Calculated properties

With GFN1-xTB (tight binding), we obtain for InAl<sub>2</sub>P<sub>2</sub>As (I-4m2) a second-order elastic constant C<sub>44</sub> of 37.58 GPa, an isotropic Poisson ratio (VRH) of 0.327, a Vickers hardness H<sub>V</sub> from an empirical formula of 4.058 GPa, a longitudinal wave speed c<sub>L</sub> in a polycrystal of 5.311 km/s, a transverse sound velocity v<sub>t</sub> of the polycrystalline aggregate of 2.696 km/s and a Debye temperature (elastic) of 316.9 K.
In the lab, unstrained Rb2Se (Fm-3m) shows a volume of 42.97 Å³/atom (diffraction). With r²SCAN, we obtain for cubic rubidium selenide ((001) plane strained biaxially by +1.5%) an atomic volume of 44.3 Å3/atom.
Calculations on Nb<sub>3</sub>TaN<sub>4</sub> (P-6m2) with PET-OMat-S (machine-learned potential) yield a second-order elastic constant C<sub>44</sub> of 180.4 GPa, an isotropic Poisson ratio (VRH) of 0.273, a longitudinal wave speed c<sub>L</sub> in a polycrystal of 7.595 km/s, a transverse sound velocity v<sub>t</sub> of the polycrystalline aggregate of 4.243 km/s and a Debye temperature (elastic) of 634.5 K.
With PET-OMAD-S (machine-learned potential), we obtain for LiPt (P-6m2) (remark: without LO-TO splitting) a top zone-centre optical mode of 444 cm^-1.